orthorhombic CdHgZnSe$_{3}$ [Imm2] | LDA | cell volume per atom 25.6 Å^3/atom
orthorhombic TaCrN$_{2}$ [Imm2] | PET-OMat-S (machine-learned potential) | cell volume per atom 9.6 Å^3/atom
rhombohedral Ag$_{3}$CuCl$_{2}$Br$_{2}$ [R$\bar{3}$m], pressurized to 4 GPa | GFN1-xTB (tight binding) | cell volume per atom 20.6 Å^3/atom
CrB-type HfAl | r2SCAN | cell volume per atom 18.7 Å^3/atom
trigonal Ba$_{3}$SrTa$_{2}$O$_{9}$ [P$\bar{3}$m1], under biaxial strain of -1.6% in the (11$\bar{2}$0) plane | PBEsol | cell volume per atom 15.1 Å^3/atom; vs expt.: unstrained Ba3SrTa2O9 (P63/mmc): volume 16.34 Å³/atom (diffraction)
1T-PtSe2 [P-3m1] | optB88-vdW (remark: doubtful: it relaxed to a cell whose proportions differ from the given one's by over 8%) | cell volume per atom 22.1 Å^3/atom; vs expt.: volume 20.18 Å³/atom (diffraction)
AlF3 [Pm-3m], -0.75% biaxial strain in the (111) plane | PBEsol | cell volume per atom 11.6 Å^3/atom; vs expt.: unstrained AlF3 (R-3c): volume 10.90 Å³/atom (diffraction)
orthorhombic MgLi$_{2}$P [Pnma] | MACE-MPA-0 (machine-learned potential) | cell volume per atom 16.5 Å^3/atom